DFT results

HfTiIr6 in Fm-3m by r²SCAN → density 19.33 g cm⁻³, mean nearest-neighbour distance 2.757 angstrom, a-axis length 7.797 angstrom, mean Ti–neighbor distance (12 nearest neighbors) 2.757 angstrom, mean Hf–neighbor distance (12 nearest neighbors) 2.757 angstrom
Ba2AgPO6 in I4/m by HSE → density 6.575 g cm⁻³, mean nearest-neighbour distance 1.962 angstrom, a-axis length 5.371 angstrom, unit-cell parameter c 8.921 angstrom, average of the 6 shortest interatomic distances from the P site 1.752 angstrom
rhombohedral Ga₅N₃Sb₂ in R3m, No. 160 by r²SCAN → density 6.182 g cm⁻³, mean nearest-neighbour distance 2.203 angstrom, a-axis length 3.166 angstrom, unit-cell parameter c 58.88 angstrom, average of the 4 shortest interatomic distances from the Sb site 3.067 angstrom
tetragonal RbCuS in I4/mmm, No. 139, initial structure: I-4m2 by r²SCAN → density 3.053 g cm⁻³, mean nearest-neighbour distance 2.521 angstrom, a-axis length 10.89 angstrom, unit-cell parameter c 6.644 angstrom, shortest interatomic distance involving Cu 2.131 angstrom
monoclinic Ga₂Si in C2/m, No. 12 by GGA-PBEsol → density 5.524 g cm⁻³, a-axis length 5.057 angstrom, cell length b 2.722 angstrom, average of the 12 shortest interatomic distances from the Si site 2.832 angstrom
rhombohedral Sr₃La₄O₉ in R32, No. 155 by r²SCAN → density 5.358 g cm⁻³, mean nearest-neighbour distance 2.363 angstrom, a-axis length 6.212 angstrom, unit-cell parameter c 26.78 angstrom, mean first-shell distance ⟨R⟩ for the Sr site 2.598 angstrom
C2CdN2S2 in P21/c by r²SCAN+D3(BJ) → density 2.983 g cm⁻³, mean nearest-neighbour distance 1.465 angstrom, a-axis length 5.580 angstrom, cell length b 3.774 angstrom, unit-cell parameter c 12.10 angstrom, conventional-cell β 93.06 °
orthorhombic Cd₂HgZnS₄ in Pmm2, No. 25 by HSE → density 5.335 g cm⁻³, mean nearest-neighbour distance 2.453 angstrom, a-axis length 4.071 angstrom, cell length b 8.173 angstrom, unit-cell parameter c 5.791 angstrom, mean S–neighbor distance (4 nearest neighbors) 2.504 angstrom
AgSbAs2 in I-42d by r²SCAN → density 5.758 g cm⁻³, mean nearest-neighbour distance 2.594 angstrom, a-axis length 6.080 angstrom, unit-cell parameter c 11.84 angstrom, average of the 4 shortest interatomic distances from the Ag site 2.578 angstrom
monoclinic Rb₂ZrClI₃Br₂ in Cm, No. 8 by HSE → density 3.772 g cm⁻³, mean nearest-neighbour distance 2.858 angstrom, a-axis length 10.92 angstrom, cell length b 11.76 angstrom, unit-cell parameter c 7.797 angstrom, conventional-cell β 132.5 °
Zn2In in Pmmn by GGA-PBEsol → density 7.323 g cm⁻³, mean nearest-neighbour distance 2.737 angstrom, a-axis length 2.871 angstrom, cell length b 4.055 angstrom, unit-cell parameter c 9.564 angstrom, mean first-shell distance ⟨R⟩ for the Zn site 3.048 angstrom
orthorhombic InTe (indium(II) telluride) in Immm, No. 71 by r²SCAN → density 6.691 g cm⁻³, mean nearest-neighbour distance 2.928 angstrom, a-axis length 4.402 angstrom, cell length b 4.484 angstrom, unit-cell parameter c 12.19 angstrom, average of the 3 shortest interatomic distances from the Te site 3.075 angstrom; vs measured: InTe (I4/mcm): density = 6.29 g/cm³ (298 K)
Cs2O8IBr in I-4m2 by HSE → density 3.727 g cm⁻³, mean nearest-neighbour distance 1.939 angstrom, a-axis length 5.992 angstrom, unit-cell parameter c 14.91 angstrom, mean Br–neighbor distance (4 nearest neighbors) 1.610 angstrom, mean I–neighbor distance (4 nearest neighbors) 1.763 angstrom
Ti2IrPtGe2 in P-4m2 by r²SCAN → density 9.946 g cm⁻³, mean nearest-neighbour distance 2.560 angstrom, mean Pt–neighbor distance (8 nearest neighbors) 2.590 angstrom, mean Ir–neighbor distance (8 nearest neighbors) 2.556 angstrom
monoclinic CdZnTe₂ in Cm, No. 8 by HSE → density 5.612 g cm⁻³, mean nearest-neighbour distance 2.707 angstrom, a-axis length 14.87 angstrom, cell length b 4.478 angstrom, unit-cell parameter c 7.808 angstrom, conventional-cell β 99.79 °
orthorhombic Pd₆Cu₂AuZn₃ in Cmmm, No. 65 by GGA-PBEsol → density 11.57 g cm⁻³, mean nearest-neighbour distance 2.582 angstrom, a-axis length 4.147 angstrom, cell length b 12.48 angstrom, unit-cell parameter c 6.424 angstrom, mean Au–neighbor distance (12 nearest neighbors) 2.769 angstrom
trigonal Hf₂S₂SeTe in P3m1, No. 156 by r²SCAN+rVV10 → density 6.937 g cm⁻³, mean nearest-neighbour distance 2.640 angstrom, a-axis length 3.733 angstrom, unit-cell parameter c 12.45 angstrom, average of the 6 shortest interatomic distances from the Hf site 2.659 angstrom
rhombohedral CsNaPdH₂ in R3m, No. 160 by HSE → density 3.299 g cm⁻³, mean nearest-neighbour distance 2.027 angstrom, a-axis length 5.203 angstrom, unit-cell parameter c 17.02 angstrom, average of the 7 shortest interatomic distances from the Na site 3.079 angstrom
cubic LiAt (lithium astatide) in F-43m, No. 216 by r²SCAN → density 4.947 g cm⁻³, mean nearest-neighbour distance 2.870 angstrom, a-axis length 6.629 angstrom, average of the 4 shortest interatomic distances from the Li site 2.870 angstrom
WTaC2 in P-3m1 by r²SCAN → density 15.03 g cm⁻³, mean nearest-neighbour distance 2.197 angstrom, a-axis length 3.128 angstrom, unit-cell parameter c 15.21 angstrom, average of the 6 shortest interatomic distances from the W site 2.190 angstrom
triclinic Y₃ScS₈ in P1, No. 1 by r²SCAN → density 3.548 g cm⁻³, mean nearest-neighbour distance 2.474 angstrom, a-axis length 4.859 angstrom, cell length b 7.687 angstrom, unit-cell parameter c 8.372 angstrom, mean Y–neighbor distance (7 nearest neighbors) 2.793 angstrom
trigonal RbScZnCl₆ in P312, No. 149 by HSE → density 2.517 g cm⁻³, mean nearest-neighbour distance 2.576 angstrom, a-axis length 6.494 angstrom, unit-cell parameter c 7.380 angstrom, mean Cl–neighbor distance (2 nearest neighbors) 2.488 angstrom
Ta2TiAlN2 in P4/nmm by GGA-PBEsol → density 10.51 g cm⁻³, mean nearest-neighbour distance 2.207 angstrom, a-axis length 3.040 angstrom, unit-cell parameter c 15.89 angstrom, mean first-shell distance ⟨R⟩ for the Ti site 2.269 angstrom
rhombohedral CaI₂ (calcium diiodide) in R-3m, No. 166 by r²SCAN+D3(BJ) → density 3.985 g cm⁻³, mean nearest-neighbour distance 3.136 angstrom, a-axis length 4.485 angstrom, unit-cell parameter c 21.09 angstrom, average of the 3 shortest interatomic distances from the I site 3.136 angstrom; vs measured: CaI2 (hexagonal, P-3m1): density = 3.96 g/cm³
tetragonal MgCd₂Zn₂Se₅ in I-4m2, No. 119 by HSE → density 4.938 g cm⁻³, mean nearest-neighbour distance 2.546 angstrom, a-axis length 4.179 angstrom, unit-cell parameter c 29.83 angstrom, average of the 4 shortest interatomic distances from the Cd site 2.642 angstrom
trigonal SrGa₂Ge₂O₈ in P-3, No. 147 by r²SCAN → density 4.209 g cm⁻³, mean nearest-neighbour distance 1.807 angstrom, a-axis length 5.375 angstrom, unit-cell parameter c 7.888 angstrom, mean Ga–neighbor distance (4 nearest neighbors) 1.831 angstrom
fergusonite yttrium orthoniobate by r²SCAN → density 5.527 g cm⁻³, mean nearest-neighbour distance 1.953 angstrom, a-axis length 7.080 angstrom, cell length b 10.98 angstrom, unit-cell parameter c 5.092 angstrom, conventional-cell β 131.7 °; vs measured: density = 5.52 g/cm³, a = 7.645, b = 10.999, c = 5.317 Å (structure refinement by Weitzel & Schröcke, on the paper's own axes)
HfNbW2N4 in P3m1 by r²SCAN → density 13.59 g cm⁻³, mean nearest-neighbour distance 2.161 angstrom, a-axis length 2.953 angstrom, unit-cell parameter c 11.25 angstrom, average of the 6 shortest interatomic distances from the W site 2.169 angstrom
monoclinic Ca₂Cu₄Te₃Se in Cm, No. 8 by r²SCAN → density 5.817 g cm⁻³, mean nearest-neighbour distance 2.625 angstrom, a-axis length 16.04 angstrom, cell length b 4.287 angstrom, unit-cell parameter c 7.423 angstrom, conventional-cell β 117.0 °
trigonal TaTi₃S₄Se₄ in P3m1, No. 156 by rVV10 → density 5.016 g cm⁻³, mean nearest-neighbour distance 2.543 angstrom, a-axis length 3.447 angstrom, unit-cell parameter c 24.72 angstrom, average of the 6 shortest interatomic distances from the Ti site 2.517 angstrom
B3 beryllium sulphide, -1% uniaxial strain parallel to [001] by r²SCAN → density 2.368 g cm⁻³, mean nearest-neighbour distance 2.107 angstrom, shortest S–neighbor distance in the first coordination shell 2.107 angstrom, distance from sulfur to the furthest atom in its first coordination sphere 2.107 angstrom, strain averaged over the two transverse directions 0.287 %; vs measured: unstrained BeS (cubic, F-43m): density = 2.36 g/cm³ (298 K)
orthorhombic GaAl₅As₆ in C222, No. 21 by r²SCAN → density 3.959 g cm⁻³, mean nearest-neighbour distance 2.457 angstrom, a-axis length 5.677 angstrom, cell length b 17.03 angstrom, unit-cell parameter c 5.677 angstrom, average of the 4 shortest interatomic distances from the As site 2.458 angstrom